Within HLE16, Sr2KTl3O4 [Cm] is found to have a theoretical band gap of 2.32 eV. NaLiZnPbSe4 [Pc] was studied in DFT (r2SCAN), where its density equals 4.615 g/cm³, its mean distance to the nearest neighbour equals 2.530 Å, its lattice constant a equals 6.926 Å, its lattice constant b equals 7.299 Å, its lattice constant c equals 11.20 Å and its β of the conventional cell equals 128.2 °. Within DFT (LDA), Ca2MgSe3 [Cc] is found to have a theoretical band gap of 2.68 eV. Within DD-PBE0, Mg6SeTe5 [R3] is found to have a theoretical smallest direct gap of 3.515 eV. Within DFT (PBEsol), Ta3W2Co [P4/mmm] is found to have a volume of 15.7 Å³/atom. orthorhombic Bi2SiO5 [Cmc2_1] (-3% axial strain in the [100] direction) was studied in optB88-vdW, where its theoretical band gap equals 2.54 eV. SrLa2Ag [P4mm] was studied in hybrid DFT (HSE06), where its theoretical band gap equals 0.00 eV. Within r²SCAN+D3(BJ), epsilon-InSe [P-6m2] ((0001) in-plane biaxial strain of -1.2%) is found to have an energy relative to the unstrained cell of 2.404 meV/atom and a mean in-plane stress, positive in tension of -1.081 GPa. Li2Ta2SeS3 [P3m1] was studied in DFT (PBEsol), where its hole mass (harmonic mean over directions) equals 0.623 m_e, its shear modulus (Hill average) equals 61.71 GPa, its Young's modulus (Hill average) equals 149.8 GPa, its elastic constant C11 equals 205.0 GPa and its elastic constant C12 equals 49.53 GPa. GaAl2N3 [I-4m2] (-2% biaxial strain in the (001) plane) was studied in HSE06@PBE, where its theoretical band gap equals 4.40 eV. Experiment gives GaAl2N3 (alloy, P63mc) a band gap of 4.87 eV (film, optical transmittance and reflectance). AlBN2 [Pmn2_1] (under 16 GPa pressure) was studied in DD-RSH-CAM, where its theoretical smallest direct gap equals 7.017 eV. monoclinic WO3 [P21/c] (+3% uniaxial strain along [010], other dimensions held) was studied in DFT (PBEsol), where its mean distance to the nearest neighbour equals 1.797 Å, its shortest distance from W to its first shell of neighbours equals 1.787 Å and its longest distance from W to its first shell of neighbours equals 2.102 Å. MoPt2-type VPt2 ((010) in-plane biaxial strain of -2.25%) was studied in hybrid DFT (HSE06) (remark: without LO-TO splitting), where its top optical phonon equals 242 cm-1. Within DFT (PBEsol), SrZn2F6 [C2/m] (+1.2% biaxial strain in the (001) plane) is found to have a theoretical smallest direct gap of 4.706 eV. Within DFT (LDA), CdHgZn2TeSe3 [Cm] (remark: doubtful: it includes the strain energy of another functional's geometry) is found to have an energy of mixing from CdHgZn2Te4 and CdHgZn2Se4 in the Cm structure of 2.964 meV/atom. Within PET-MAD-S 1.6 (machine-learned potential), Cs2GeS3 [C2/m] is found to have an energy of formation of -1.18 eV/atom. Within PET-MAD-S 1.6 (machine-learned potential), ordered FrBr0.75I0.25 [Cmmm] (remark: doubtful: it relaxed to a cell whose proportions differ from the given one's by over 8%; without LO-TO splitting) is found to have a top optical phonon of 68 cm-1. Within DFT (PBEsol), Sr2CdAgIn2 [Cm] is found to have a volume of 27.3 Å³/atom. MgBe2S3 [Cc] was studied in PET-OMAD-S (machine-learned potential), where its energy of formation equals -1.17 eV/atom. Within PET-OMat-S (machine-learned potential), RuIrGeSi [P4mm] is found to have an energy of formation of -0.30 eV/atom. Within optB88-vdW, LiPd2H [Fd-3m] is found to have a volume of 15.6 Å³/atom. IrPd [P-6m2] was studied in DFT (r2SCAN), where its density equals 16.99 g/cm³, its mean distance to the nearest neighbour equals 2.731 Å, its lattice constant a equals 2.731 Å, its lattice constant c equals 4.519 Å and its mean distance from the Ir site to its 12 nearest neighbours equals 2.743 Å. V3Ru2Ir [C2/m] (same cell size and shape as V3Co2Ir) was studied in DFT (r2SCAN), where its lowest optical phonon at the zone centre (negative if imaginary) equals 97.68 cm⁻¹. Within hybrid DFT (HSE06), TiV2CN2 [P-3m1] is found to have a density of states within about 0.2 eV of the Fermi level of 0.392 states/eV per atom, a shear modulus (Hill average) of 208.2 GPa, a Young's modulus (Hill average) of 512.9 GPa, an elastic constant C11 of 582.9 GPa, an elastic constant C12 of 160.4 GPa and an elastic constant C13 of 202.8 GPa.